First-principles data

| compound | experiment | functional | result |
|---|---|---|---|
| GaN | band gap 3.4 eV (wurtzite, optical) | LAK | computed band gap 2.76 eV |
| zinc-blende SnC | - | MACE-MPA-0 (machine-learned potential) | formation energy 0.73 eV/atom |